WAs2 (Cmc2_1), (010) slab, 5.9 Å thick | MS-B86bl | N(E) within ~0.2 eV of EF: 0.768 states/eV per atom
Rb3PoH (R-3m), neutral H vacancy, supercell size: 35 atoms, reference: pure elements | r2SCAN+D3(BJ)-ATM (remark: doubtful: it includes the strain energy of another functional's geometry) | formation energy E_f: 1.21 eV
Y2AgZn3Ga4 (P-4m2), Cd on the Zn site (4-fold site), site fraction 1/12 | DFT (r2SCAN) | N(E) within ~0.4 eV of EF: 0.325 states/eV per atom
Pt2Cu3 (P4/mmm), Fe on the Cu site (site 2 of 4), dopant: Fe, 8.33% | DFT-PBEsol | N(E) within ~0.4 eV of EF: 0.648 states/eV per atom | spin polarisation near the Fermi level: -3.44 % | total magnetic moment per cell: 3.99 μ_B | largest atomic spin magnetic moment: 3.190 μ_B
TiNb3C2P2 (P3m1) | DFT (LDA) | calculated band-gap energy: 0.00 eV
In2Al (Fddd), neutral Al interstitial, 36-atom cell, In-rich | DFT-PBEsol (remark: doubtful) | formation energy E_f: 0.10 eV
ordered Sn0.5Ge0.5Te (Cm), (010) slab, 4.3 Å thick | HISS | calculated band-gap energy: 1.04 eV
Hf4NiSn (P4/mcc) | optB86b-vdW | N(E) within ~0.4 eV of EF: 1.101 states/eV per atom
ordered Sb2Se0.5Te2.5 (P2/m) | rev-vdW-DF2 | atomic volume: 31.8 A^3/atom
ordered SrSi0.25Ge0.75 (Pmm2), Ga on the Ge site (site 1 of 3), site fraction 1/12 | hybrid DFT (HSE06) | substitutional energy: 0.15 eV
Y2TaPt9 (P4/mmm), neutral Pt vacancy (site 2 of 4), 24-atom cell, from the pure elements | DFT (r2SCAN) | formation energy E_f: 1.47 eV
Mo5S7SeTe2 (Cm), sheet, 2-layer | r2SCAN+D3(BJ) | calculated band-gap energy: 1.14 eV
SrAu4Zn6 (P-6m2) | r2SCAN+SOC | N(E) within ~0.4 eV of EF: 0.348 states/eV per atom
Ca2Al3 (Fdd2) | r2SCAN+D4 | atomic volume: 24.2 A^3/atom
CaInAlF6 (P312), La on the Ca site, site fraction 1/6 | DFT-PBEsol | substitutional energy: 1.50 eV
In2Ga2SSe3 (Pm), sheet, 2-layer | HSE06+D3 (remark: doubtful) | ionization potential: 6.29 eV
cubic ZnO2 | MACE-MPA-0 (machine-learned potential) | atomic volume: 10.3 A^3/atom
D022 NbAl3, Cd on the Al site (site 2 of 2), site fraction 1/27 | AM05 | N(E) within ~0.4 eV of EF: 0.226 states/eV per atom
SmFeO3 (Pnma) | DFT-PBEsol | calculated band-gap energy: 0.00 eV [lab value: optical gap = 2.06 eV]
Ru2PtGa4 (I4/mmm), Ir on the Pt site, site fraction 1/4 | MACE-MPA-0 (machine-learned potential) | substitutional energy: 0.19 eV
NbWMoCo5 (Amm2), neutral Nb vacancy, supercell size: 32 atoms, reference: pure elements | DFT (r2SCAN) (remark: doubtful) | formation energy E_f: 2.57 eV
Sr4ZnIn (P4/mmm), neutral B interstitial, 24-atom host supercell | DFT (r2SCAN) | largest atomic shift in the host crystal: 0.420 angstrom
Pd4CuIn (C2/m), (010) slab, 7.6 Å thick | hybrid DFT (HSE06) | calculated band-gap energy: 0.00 eV
Ag4Sn2Se5 (R-3m), (10-11) slab, 7.2 Å thick | SCAN+rVV10 | electron work function: 5.34 eV
Ba3LaRuZnO8 (Amm2) | HLE16 | largest atomic spin magnetic moment: 2.076 μ_B
BaCuSi2P3 (P21/m), Al substituting for Si, 1 in 8 | DFT-PBEsol | substitutional energy: 0.20 eV
Pd5Au2Zn2 (C2/m), (100) surface, 11.2 Å film | DFT (r2SCAN) | average nearest-neighbor distance: 2.643 angstrom | extent of the slab's atomic coordinates along the surface normal: 10.47 angstrom | shortest interatomic distance: 2.580 angstrom
InHS (P-1), neutral H vacancy, 24-atom host supercell | rVV10 | calculated largest spacing between adjacent energy levels near the Fermi level: 1.170 eV | calculated E_LUMO − E_HOMO: 1.170 eV
AgZn2InS4 (I-42m), As on the S site, site fraction 1/16 | hybrid DFT (HSE06) (remark: doubtful: a missing or small moment may come from starting with too little spin, or none) | calculated largest spacing between adjacent energy levels near the Fermi level: 1.263 eV | calculated E_LUMO − E_HOMO: 0.000 eV [lab value: undoped Ag0.5In0.5ZnS2 (alloy): optical gap = 1.95 eV (solid solution of ZnS and AgInS2)]
SrMoF6 (Fm-3m) | MACE-MPA-0 (machine-learned potential) | atomic volume: 22.1 A^3/atom
CsKSSe (P3m1) | SCAN (remark: doubtful) | orientationally averaged effective hole mass (harmonic average): 2.961 m₀
YbAl3 (Pm-3m) | hybrid DFT (HSE06) | calculated band-gap energy: 0.00 eV [lab value: band gap = 0 eV (a metal, no gap)]